{"formula": "Ag3TlTiS4", "sg": "P-43m", "xc": "DFT (r2SCAN)", "bulk modulus B [GPa]": 38}
{"formula": "Co5Al7", "sg": "Amm2, No. 38", "case": "strained +1.5% in shear between [100] and [010]", "xc": "MEAM (force field)", "strain energy per atom [meV/atom]": 1.046, "shear stress [GPa]": 1.711}
{"formula": "EuCuSF", "sg": "P4/nmm, No. 129", "xc": "DFT (r2SCAN)", "net spin moment [Bohr magnetons per atom]": 1.75}
{"formula": "BSe", "sg": "R-3m, No. 166", "case": "at p = 4 GPa", "xc": "HSE03", "effective mass of electrons [mₑ]": 0.32}
{"formula": "Cs2NiBrCl5", "sg": "I4mm, No. 107", "case": "(001) in-plane biaxial strain of +1.2%", "xc": "hybrid DFT (HSE06)", "remark": "doubtful", "orientationally averaged effective hole mass (harmonic average) [mₑ]": 1.888}
{"formula": "YLu5Ru4Ni2", "sg": "I4/mmm, No. 139", "case": "at p = 4.5 GPa", "xc": "r2SCAN+SOC", "DOS within ~0.4 eV of EF [states/eV per atom]": 0.472}
{"formula": "double perovskite Ba2ZnMoO6", "xc": "DFT (r2SCAN)", "effective mass of electrons [mₑ]": 1.51}
{"formula": "Ga2Te5", "sg": "I4/m, No. 87", "case": "strained +1.12% in shear between [001] and [100]", "xc": "hybrid DFT (HSE06)", "average nearest-neighbor distance [angstrom]": 2.699, "minimum first-shell distance around Ga [angstrom]": 2.647, "longest Ga–neighbour distance in the first coordination sphere [angstrom]": 2.649}
{"formula": "CsAgBr2", "sg": "P4/nmm, No. 129", "xc": "WC", "computed band gap [eV]": 1.69}
{"formula": "Sn4C3O", "sg": "Cmmm, No. 65", "xc": "hybrid DFT (HSE06)", "computed band gap [eV]": 0.00}
{"formula": "Fe5Co2Ni", "sg": "Cmm2, No. 35", "case": "+2% uniaxial deformation along [100], cell otherwise fixed", "xc": "DFT (PBEsol)", "net spin moment [Bohr magnetons per atom]": 2.03}
{"formula": "NiCuAl", "sg": "Imma, No. 74", "xc": "hybrid DFT (HSE06)", "computed band gap [eV]": 0.00}
{"formula": "RhCu7", "sg": "Fm-3m, No. 225", "xc": "r2SCAN+rVV10", "formation energy per atom [eV/atom]": 0.01}
{"formula": "Ta6ON5", "sg": "I4/mmm, No. 139", "xc": "SCAN", "remark": "doubtful: it includes the strain energy of another functional's geometry", "formation energy per atom [eV/atom]": -1.10}
{"formula": "Ba3Sc2Cr2As2O5", "sg": "I4/mmm, No. 139", "case": "(100) in-plane biaxial strain of -2%", "xc": "DFT (PBEsol)", "DOS within ~0.4 eV of EF [states/eV per atom]": 0.283, "highest spin magnetic moment among all atomic sites [μ_B]": 2.573, "strain energy per atom [meV/atom]": 6.083, "average in-plane normal stress (+ tensile, − compressive) [GPa]": -2.868}
{"formula": "GeHfS2Te2", "sg": "P-3m1", "xc": "BEEF-vdW", "formation energy per atom [eV/atom]": -0.44}
{"formula": "InAl4P4Sb", "sg": "R3m, No. 160", "case": "(0001) in-plane biaxial strain of +3%", "xc": "DFT (PBEsol)", "mean atomic volume [Å3/atom]": 24.0}
{"formula": "Ti4Ru2NiAl9", "sg": "P4mm", "case": "+1% uniaxial strain along [001]", "xc": "hybrid DFT (HSE06)", "computed band gap [eV]": 0.00}
{"formula": "SrHfP2O8", "sg": "P-3, No. 147", "xc": "DFT (r2SCAN)", "median of the energy distribution of optical transitions [eV]": 11.89}
{"formula": "TiRuSi", "sg": "P-62m, No. 189", "lab value": "TiRuSi (Ima2): volume = 14.16 Å³/atom (diffraction)", "xc": "DFT (PBEsol)", "mean atomic volume [Å3/atom]": 14.0}
{"formula": "Ge2SeTe", "case": "sheet, -0.75% biaxial strain in its plane", "xc": "PET-OMAD-S (machine-learned potential)", "lowest optical phonon frequency at Γ (imaginary shown as negative) [cm⁻¹]": 63.45}
{"formula": "La2Sc4As2S", "sg": "Cm, No. 8", "xc": "MACE-MPA-0 (machine-learned potential)", "mean atomic volume [Å3/atom]": 24.2}
{"formula": "Zr2V4TaMoGe4", "sg": "I4mm, No. 107", "xc": "N12", "formation energy per atom [eV/atom]": -0.62}
{"formula": "LaZn2In", "sg": "Cmcm, No. 63", "xc": "DFT (r2SCAN)", "a [angstrom]": 4.772, "cell parameter along the b axis [angstrom]": 11.00, "c [angstrom]": 6.779, "density [g/cm3]": 7.178, "average nearest-neighbor distance [angstrom]": 2.785, "shortest interatomic distance involving In [angstrom]": 2.883}